| Crystal | Symmetry | System | Method | Result | experiment |
|---|---|---|---|---|---|
| copper cadmium indium oxide CuCd₆InO₈ | P4̄2m, #111 | Na incorporated on the Cd sublattice (site 3 of 3), 1 in every 12 substituted | DFT (r2SCAN) | a 5.020 Å; c-axis lattice parameter 9.923 Å; average distance from the dopant site to its 4 nearest neighbors 2.301 Å; change in cell volume per atom 0.520 % | - |
| PbO | P212121 | Sb substituting for Pb (site 2 of 2), 1 in 16 | DFT (r2SCAN) | a 5.288 Å; b 5.528 Å; c-axis lattice parameter 10.77 Å; average distance from the dopant site to its 3 nearest neighbors 1.989 Å; change in cell volume per atom -0.701 % | - |
| calcium platinum phosphide CaPtP | P2₁3, #198 | - | DFT (r2SCAN) | a 6.226 Å | - |
| zirconium silicide ZrSi₂ | C2/c, #15 | Mn incorporated on the Zr sublattice, 1 in every 10 substituted | DFT (r2SCAN) | a 3.679 Å; b 14.81 Å; c-axis lattice parameter 3.651 Å; average distance from the dopant site to its 10 nearest neighbors 2.753 Å; change in cell volume per atom -1.037 % | - |
| LaPt₆Ge₃Si | P6̄m2, #187 | Ni incorporated on the Pt sublattice (11-fold site), 1 in every 18 substituted | DFT (r2SCAN) | a 7.230 Å; c-axis lattice parameter 4.020 Å; average distance from the dopant site to its 11 nearest neighbors 2.751 Å; change in cell volume per atom -0.824 % | - |
| intermetallic VRh₂Pt | Ama2, #40 | - | DFT (r2SCAN) | a 4.316 Å; b 9.431 Å; c-axis lattice parameter 5.422 Å | - |
| intermetallic Ca₃Zn₂Ga | P3̄m1, #164 | - | DFT (r2SCAN) | a 5.161 Å; c-axis lattice parameter 12.68 Å; density 3.640 g/cm³; average nearest-neighbor distance 3.147 Å; Ca–neighbour distance averaged over the 8 closest atoms 3.164 Å | - |
| MoPt2-type WPt₂ | - | - | DFT (r2SCAN) | a 2.776 Å; b 3.951 Å; c-axis lattice parameter 8.301 Å | - |
| Pd6SnTe2 | P31m | Cl substituting for Te, 1 in 12 | DFT-PBEsol | a 7.407 Å; c-axis lattice parameter 3.247 Å; average distance from the dopant site to its 11 nearest neighbors 2.881 Å; change in cell volume per atom -0.567 % | - |
| MgSeO₄ | I4̄, #82 | - | hybrid DFT (HSE06) | a 5.429 Å; c-axis lattice parameter 7.839 Å | - |
| intermetallic Mg₂Th | Fd3̄m, #227 | - | DFT (r2SCAN) | a 8.552 Å | a = 8.553 Å (MgCu2 type) |
| CaMnP₂O₇ | P1̄, #2 | - | DFT-PBEsol | a 6.507 Å; b 6.578 Å; c-axis lattice parameter 6.689 Å | a = 6.562, b = 6.604, c = 6.61 Å (X-ray diffraction, on the paper's own axes) |
| Cd3HgSe4 | Pmn21 | S substituting for Se (site 1 of 3), 1 in 16 | DFT (r2SCAN) | a 8.670 Å; b 7.509 Å; c-axis lattice parameter 7.081 Å; average distance from the dopant site to its 4 nearest neighbors 2.566 Å; change in cell volume per atom -0.787 % | - |
| Ta₂Nb₂CN | P3m1, #156 | - | DFT (r2SCAN) | a 3.117 Å; c-axis lattice parameter 9.793 Å; density 11.57 g/cm³; average nearest-neighbor distance 2.179 Å; min. internuclear distance 2.162 Å | - |
| potassium phosphide KP | P2₁2₁2₁, #19 | Si incorporated on the P sublattice (6-fold site), 1 in every 16 substituted | hybrid DFT (HSE06) | a 6.041 Å; b 6.596 Å; c-axis lattice parameter 11.42 Å; average distance from the dopant site to its 2 nearest neighbors 2.303 Å; change in cell volume per atom 0.769 % | - |
| D022 TaPd₃ | - | Y incorporated on the Pd sublattice (site 2 of 2), 1 in every 27 substituted | DFT (r2SCAN) | a 3.914 Å; c-axis lattice parameter 8.117 Å; average distance from the dopant site to its 12 nearest neighbors 2.883 Å; change in cell volume per atom 2.366 % | - |
| intermetallic Ti₄MnRh₃ | P4/mmm, #123 | - | DFT-PBEsol | a 2.949 Å; c-axis lattice parameter 12.83 Å; density 8.260 g/cm³; average nearest-neighbor distance 2.612 Å; Rh–neighbour distance averaged over the 14 closest atoms 2.831 Å | - |
| NiAl3 | Pnma | Fe substituting for Al (3-fold site), 4.17% Fe | DFT-PBEsol | a 6.597 Å; b 7.282 Å; c-axis lattice parameter 4.727 Å; average distance from the dopant site to its 3 nearest neighbors 2.530 Å; change in cell volume per atom -1.202 % | - |
| Ga3Al3AsSb5 | P3m1 | - | DFT (r2SCAN) | a 4.298 Å; c-axis lattice parameter 21.06 Å | - |
| intermetallic HfPd₉Sn₂ | P4/mmm, #123 | Zn incorporated on the Sn sublattice, 1 in every 4 substituted | DFT (r2SCAN) | a 3.980 Å; c-axis lattice parameter 11.90 Å; average distance from the dopant site to its 12 nearest neighbors 2.794 Å; change in cell volume per atom -1.421 % | - |
| TiAgIn | P63/mmc | - | DFT (r2SCAN) | a 4.674 Å; c-axis lattice parameter 5.900 Å; density 8.051 g/cm³; average nearest-neighbor distance 2.782 Å; min. internuclear distance 2.698 Å | - |
| hafnium zirconium molybdenum nitride HfZrMoN₃ | P6₃mc, #186 | W incorporated on the Mo sublattice, 1 in every 8 substituted | DFT (r2SCAN) | a 3.045 Å; c-axis lattice parameter 16.68 Å; average distance from the dopant site to its 6 nearest neighbors 2.161 Å; change in cell volume per atom -0.006 % | - |
| KNaPH | P3m1, #156 | Ba incorporated on the K sublattice, 1 in every 18 substituted | DFT (r2SCAN) | a 4.978 Å; c-axis lattice parameter 4.353 Å; average distance from the dopant site to its 3 nearest neighbors 2.986 Å; change in cell volume per atom 1.270 % | - |
| Ga₄As₃Bi | C2, #5 | Ge incorporated on the As sublattice (site 1 of 2), 1 in every 18 substituted | DFT (r2SCAN) | a 8.282 Å; b 11.76 Å; c-axis lattice parameter 4.095 Å; average distance from the dopant site to its 4 nearest neighbors 2.446 Å; change in cell volume per atom -0.099 % | - |
| ordered InP₀.₄As₀.₂Sb₀.₄ | F222, #22 | Ge incorporated on the In sublattice (next to 4 Sb), 1 in every 15 substituted | DFT (r2SCAN) | a 6.189 Å; b 6.190 Å; c-axis lattice parameter 31.05 Å; average distance from the dopant site to its 4 nearest neighbors 2.694 Å; change in cell volume per atom -0.382 % | - |
| ZnN4H8Cl2 | C2/m | Se substituting for Cl, 1 in 6 | hybrid DFT (HSE06) | a 9.146 Å; b 8.348 Å; c-axis lattice parameter 4.148 Å; average distance from the dopant site to its 5 nearest neighbors 2.631 Å; change in cell volume per atom 2.501 % | - |
| CsCuSe4 | P212121 | - | DFT (r2SCAN) | a 5.565 Å; b 9.161 Å; c-axis lattice parameter 14.25 Å | - |
| D022 Pd₃In | - | Sb incorporated on the Pd sublattice (site 2 of 2), 1 in every 24 substituted | DFT (r2SCAN) | a 4.057 Å; c-axis lattice parameter 7.900 Å; average distance from the dopant site to its 12 nearest neighbors 2.875 Å; change in cell volume per atom 1.722 % | - |
| magnesium niobium oxide Mg₃Nb₆O₁₁ | P3̄m1, #164 | Pd incorporated on the Nb sublattice, 1 in every 12 substituted | DFT (r2SCAN) | a 6.055 Å; c-axis lattice parameter 7.463 Å; average distance from the dopant site to its 5 nearest neighbors 2.448 Å; change in cell volume per atom 0.606 % | - |
| Ba₂HgPSb | P1̄, #2 | - | DFT (r2SCAN) | a 4.726 Å; b 8.033 Å; c-axis lattice parameter 9.912 Å | - |
| ordered Sn₀.₁₂₅Ge₀.₆₈₇₅Si₀.₁₈₇₅ | Pm, #6 | Al incorporated on the Ge sublattice (site 1 of 11), x_Al = 2.27% | DFT (r2SCAN) | a 7.047 Å; b 4.050 Å; c-axis lattice parameter 13.48 Å; average distance from the dopant site to its 4 nearest neighbors 2.492 Å; change in cell volume per atom -0.091 % | - |
| CuGe3As4 | Pmn21 | - | DFT (r2SCAN) | a 8.233 Å; b 6.736 Å; c-axis lattice parameter 6.516 Å; density 5.341 g/cm³; average nearest-neighbor distance 2.402 Å; min. internuclear distance 2.355 Å | - |